Calculated properties

| crystal | space group | case | method | remark | mean atomic volume [A^3/atom] | lab value |
|---|---|---|---|---|---|---|
| cubic ordered Cs0.25K0.75 | Fm-3m | - | DFT (PBE) | doubtful | 81 | - |
| hexagonal In2Cu2AgNi | P-6m2 | - | SevenNet-0 (machine-learned potential) | - | 16 | - |
| rhombohedral InLiPCl | R3m | at 4 GPa | PBE+D3(BJ) | - | 19 | - |
| trigonal Tl2As2TiS6 | P-3 | - | DFT (PBE) | - | 25 | - |
| orthorhombic CuK2As | Cmcm | at 1.5 GPa | DFT (PBE) | - | 27 | - |
| zinc-blende CdS | F-43m | -1.5% biaxial strain in the (110) plane | PET-OMAD-S (machine-learned potential) | - | 24 | unstrained CdS (F-43m): volume 24.81 Å³/atom (diffraction) |
| orthorhombic ordered Mg0.4Zn0.6O | Imm2 | +2% uniaxial strain along [100] | MACE-MPA-0 (machine-learned potential) | - | 12 | - |
| hexagonal BiAu2 | P6_3/mmc | - | DFT (r2SCAN) | - | 22 | BiAu2 (Fd-3m): volume 20.87 Å³/atom (diffraction) |
| B2 RuAl | Pm-3m | -1.2% uniaxial strain along [001] | SevenNet-l3i5 (machine-learned potential) | - | 14 | unstrained RuAl (Pm-3m): volume 13.39 Å³/atom (diffraction) |
| hexagonal Sn2Pd3Ag3 | P-6m2 | - | DFT (PBEsol) | - | 17 | - |
| orthorhombic Nb4CN3 | Cmmm | - | vdW-DF | - | 11 | - |
| wurtzite BP | - | +1% biaxial strain in the (0001) plane | DFT (r2SCAN) | - | 12 | unstrained BP (F-43m): volume 11.68 Å³/atom (diffraction) |
| orthorhombic ordered Ge0.0625Si0.9375 | Amm2 | +0.5% biaxial strain in the (010) plane | DFT (PBEsol) | - | 20 | - |
| cubic Na3As | Fm-3m | - | MACE-MPA-0 (machine-learned potential) | - | 23 | Na3As (P63/mmc): volume 25.17 Å³/atom (diffraction) |
| Ag2CuSn | Pmm2 | -1.6% biaxial strain in the (001) plane | PET-OMAD-S (machine-learned potential) | - | 17 | - |
| AgCl | P63mc | - | DFT (PBE) | - | 28 | AgCl (Fm-3m): volume 21.33 Å³/atom (diffraction) |